Simulation summary

- Cd2SrSb2 (space group P-3m1): revPBE+D3 volume 29 Å³ per atom [measured: volume = 30.04 Å³/atom (diffraction)]
- thiospinel Rh2CuS4: LAK magnetic moment per atom 0.0 μ_B/atom